Simulation summary

KCuH<sub>3</sub> (space group No. 140)
functional: PET-OMat-S+D3(BJ) (machine-learned potential)
volume: 11 Å³/atom

W<sub>2</sub>Co<sub>2</sub>CuAl<sub>3</sub> (space group No. 47), (100) biaxial strain, ε = +0.75%
functional: EAM (force field)
remark: doubtful: it relaxed to a cell whose proportions differ from the given one's by over 8%
volume: 15 Å³/atom

BiSbGa<sub>2</sub>Te<sub>6</sub> (space group No. 6), uniaxially strained by -0.75% along [010]
functional: PBE+D3(BJ)
volume: 29 Å³/atom

Cu<sub>2</sub>Cd (space group No. 194), uniaxially strained by +1% along [11-20]
functional: PET-OMat-S (machine-learned potential)
volume: 15 Å³/atom

PtNi3Sn2Si2 (space group Pm)
functional: SevenNet-l3i5 (machine-learned potential)
volume: 15 Å³/atom

ZrSSe (space group P3m1)
functional: PET-MAD-S 1.6+D3(BJ) (machine-learned potential)
volume: 24 Å³/atom

Rb<sub>5</sub>Cl<sub>3</sub>Br<sub>2</sub> (space group No. 71), (001) biaxial strain, ε = +1%
functional: PBEsol
volume: 37 Å³/atom

Mg3GeO4 (space group Cm), at 9 GPa
functional: rev-vdW-DF2
volume: 10 Å³/atom

InGa2AlSb4 (space group Cm)
functional: SevenNet-0 (machine-learned potential)
volume: 32 Å³/atom

Sr<sub>4</sub>AlTaO<sub>8</sub> (space group No. 12)
functional: PET-MAD-S 1.6 (machine-learned potential)
volume: 14 Å³/atom

CdHgSeTe (space group No. 156)
functional: r2SCAN
volume: 32 Å³/atom

TaNbN<sub>2</sub> (space group No. 51), uniaxially strained by -1% along [010]
functional: r2SCAN
volume: 11 Å³/atom

KFeS<sub>2</sub> (space group No. 15)
functional: PBEsol
volume: 23 Å³/atom
experiment: volume = 24.80 Å³/atom (diffraction)

Ga<sub>2</sub>S<sub>2</sub>Te (space group No. 109), (001) biaxial strain, ε = +2.4%
functional: PET-OMat-S+D3(BJ) (machine-learned potential)
volume: 26 Å³/atom

PbSn<sub>4</sub>Te<sub>5</sub> (space group No. 139)
functional: PBEsol
volume: 32 Å³/atom

L12 Pt<sub>3</sub>Sn, at 6 GPa
functional: PET-OMat-S (machine-learned potential)
volume: 16 Å³/atom
experiment: Pt3Sn (Pm-3m) at ambient pressure: volume = 16.00 Å³/atom (diffraction)

Pb<sub>2</sub>ZrHfO<sub>6</sub> (space group No. 99)
functional: PBE
volume: 15 Å³/atom

VMoN<sub>2</sub> (space group No. 123), at 3 GPa
functional: PET-OMat-S (machine-learned potential)
volume: 9 Å³/atom

TaMoSe4 (space group Pmmn), -1.5% biaxial strain in the (010) plane
functional: PBE+D3(BJ)
volume: 20 Å³/atom

AlB3As4 (space group Imm2), at 3 GPa
functional: r²SCAN+D3(BJ)
volume: 15 Å³/atom

In<sub>2</sub>AlP<sub>2</sub>As (space group No. 156)
functional: PBE
volume: 26 Å³/atom

SrAl<sub>2</sub>ZrO<sub>6</sub> (space group No. 121)
functional: SevenNet-0 (machine-learned potential)
volume: 10 Å³/atom

Bi<sub>2</sub>LuAlO<sub>6</sub> (space group No. 123)
functional: CHGNet 0.3.0 (machine-learned potential)
volume: 13 Å³/atom

InGaAl2Sb4 (space group P3m1), -3% biaxial strain in the (0001) plane
functional: PET-MAD-S 1.6 (machine-learned potential)
volume: 29 Å³/atom